[PBE+D3(BJ)] rhombohedral Cs4BiTaCl12 (space group R-3m): calculated smallest direct gap = 0.980 eV
[SevenNet-0 (machine-learned potential)] monoclinic HfZrTi2Si4 (space group Pm), (001) biaxial strain, ε = +1.2%: volume = 16.5 Å³ per atom
[r2SCAN+D3(BJ)] monoclinic Mo2SSe2Te (space group Cm), under uniaxial strain of +2.4% in the [001] direction: volume = 21.2 Å³ per atom
[MACE-MPA-0+D3(BJ) (machine-learned potential)] trigonal thallium gallium disulfide (TlGaS2) (space group P3m1): shear modulus (Hill average) = 16.50 GPa, Young's modulus (Hill average) = 41.37 GPa, elastic constant C11 = 67.15 GPa, elastic constant C12 = 21.62 GPa, elastic constant C13 = 3.60 GPa, elastic constant C33 = 62.84 GPa
[PBE] tetragonal Ca2Sb (space group I4/mmm): bulk modulus = 35 GPa
[PBEsol] tetragonal Co2Ni3Cu3 (space group P4mm), (110) biaxial strain, ε = +2% (remark: doubtful: the average over energy may be far from the value at the Fermi level itself, and can even change the other way): density of states within about 0.2 eV of the Fermi level = 1.067 states/eV per atom
[PBEsol] beta-silicon nitride: mean electron effective mass = 0.49 electron masses [observed: Si3N4 (amorphous): electron mass = 0.5 m_e (film, approximate value)]
[HSE06@PBE] wurtzite tin carbide: calculated band gap = 1.73 eV
[LDA] cubic tin nitride (Sn3N4) (space group I-43d) (remark: doubtful): hole mass (harmonic mean over directions) = 0.718 m_e
[GFN1-xTB (tight binding)] rhombohedral Al4NP2As (space group R3m) (remark: without LO-TO splitting): highest zone-center phonon frequency = 497 cm⁻¹
[PET-OMAD-S (machine-learned potential)] tetragonal GeTiO4 (space group P-42_1m), (001) biaxial strain, ε = +0.8%: volume = 10.0 Å³ per atom
[PBEsol] ZrW3N4 (space group C2/m): density = 13.79 g/cm³, mean distance to the nearest neighbour = 2.111 Å, lattice constant a = 10.24 Å, lattice constant b = 2.959 Å, lattice constant c = 5.763 Å, β of the conventional cell = 105.5 °
[r2SCAN] tetragonal aluminum phosphate (AlPO4) (space group I-4): volume = 15.4 Å³ per atom [observed: volume = 12.94 Å³/atom (diffraction)]
[r2SCAN] monoclinic Ta6WC7 (space group C2/m): volume = 11.0 Å³ per atom
[PBEsol] tetragonal TiCoNiAl (space group P4mm): formation energy = -0.54 eV per atom
[LDA] monoclinic SiGe5N8 (space group Pm), (001) biaxial strain, ε = +1.5%: mean electron effective mass = 0.30 electron masses